strontium mercury oxide SrHgO2 in R-3m; rSCAN; theoretical band gap: 2.65 eV
Pb2SeTe in P4/nmm, (100) surface, 8.9 Å film; HSE12; theoretical band gap: 1.52 eV; vs observed: bulk PbSe0.5Te0.5 (alloy, Fm-3m): band gap = 0.3 eV (300 K, optical gap)